Calculated properties

Crystal; Symmetry; Case; Theory; Remark; Average volume per atom [A^3/atom]; observed
SnS; P3m1; +1.5% biaxial strain in the (0001) plane; r²SCAN+rVV10; -; 28.0; unstrained SnS (Pnma): volume = 24.19 Å³/atom (diffraction)
monoclinic SnMoVTiS8; P2/m; -; r²SCAN+D3(BJ); -; 19.6; -
tetragonal TiHfN2S; I4mm; -; DFT-HSE06; -; 18.2; -
L10 IrV; -; biaxial ε∥ = +1%, (100) plane; revTPSS; -; 13.7; unstrained IrV (P4/mmm): volume = 14.00 Å³/atom (diffraction)
orthorhombic indium tantalate; Cmmm; -; DFT-r2SCAN; -; 12.4; InTaO4 (P2/c): volume = 11.98 Å³/atom (diffraction)
hexagonal yttrium sulfide fluoride; P6_3mc; -; PBEsol+D3(BJ); -; 18.3; YSF (P63/mmc): volume = 19.88 Å³/atom (diffraction)
hexagonal Mg-Ti compound MgTi5; P-6m2; at 10 GPa; LAK; -; 17.1; -
monoclinic In2Ag2TeSe3; C2; -; DFT-PBEsol; -; 28.6; -
Ga2SiSe; I-42d; +1% biaxial strain in the (100) plane; DFT-PBEsol; -; 23.2; -
orthorhombic niobium titanium molybdenum boride (NbTi2MoB4); Amm2; -; DFT-r2SCAN; -; 10.6; -
rhombohedral Al6BAs7; R3m; -; DFT-r2SCAN; -; 21.7; -
monoclinic Si5GeP6; Cm; -; r²SCAN+D3(BJ); -; 20.5; -
monoclinic magnesium cadmium zinc selenide (Mg2CdZnSe4); Cm; biaxial ε∥ = -1.6%, (001) plane; DFT-PBEsol; -; 25.3; -
LuH2O2Cl; P21/m; -; DFT-HSE06; -; 11.7; volume = 11.46 Å³/atom (140 K, diffraction)
rhombohedral TlLi2AsBr6; R-3; -; DFT-PBEsol; -; 29.8; -
HfZr2Ru3; P4/mmm; -; DFT-r2SCAN; -; 17.2; -
trigonal magnesium cadmium zinc oxide (MgCdZnO3); P3m1; uniaxial strain ∥ [1-100]: -1.5%; r²SCAN-L; -; 13.3; -
orthorhombic Fe-Co compound FeCo; Amm2; -; DFT-PBEsol; doubtful; 10.0; FeCo (Pm-3m): volume = 11.66 Å³/atom (diffraction)
triclinic In3ZnPTeSe3; P1; -; DFT-HSE06; -; 28.7; -
cotunnite-type ZrO2; Pnma; -; rigid-ion Morse (force field); -; 10.4; ZrO2 (P21/c): volume = 11.70 Å³/atom (diffraction)
2H-niobium disulphide; -; -; r²SCAN+rVV10; -; 19.5; -
Ba2Al3NiGe4; C222; -; DFT-r2SCAN; doubtful: it relaxed to a cell whose proportions differ from the given one's by over 8%; 22.6; -
tetragonal barium magnesium platinum silicide (BaMgPt2Si); I-4m2; -; PET-MAD-S 1.6 (machine-learned potential); -; 21.0; -
rhombohedral magnesium lead tin telluride (MgPb3SnTe5); R3m; -; DFT (LDA); -; 30.6; -
tetragonal lithium mercury bromide (Li2HgBr4); I-42m; at 0.5 GPa; DFT-r2SCAN; -; 28.2; -
LaSc3S4; Pm-3m; -0.75% biaxial strain in the (001) plane; DFT-r2SCAN; -; 19.9; -
trigonal Ga2In4N5As; P3m1; -; DFT-PBEsol; -; 15.7; -
tetragonal CuGeP2; I-42d; biaxial ε∥ = -1%, (001) plane; DFT-r2SCAN; -; 18.4; -
Cd6S3Se2Te; P-4m2; -; DFT-PBEsol; -; 27.3; -
tetragonal Mg-Sc-Cu compound MgSc2Cu; P4/mmm; -; MACE-MPA-0 (machine-learned potential); -; 20.4; -
AlGaS2Te; Cc; -; DFT-PBEsol; -; 25.0; -
Ba3SrTa2Se9; P-3m1; -; vdW-DF; -; 32.4; -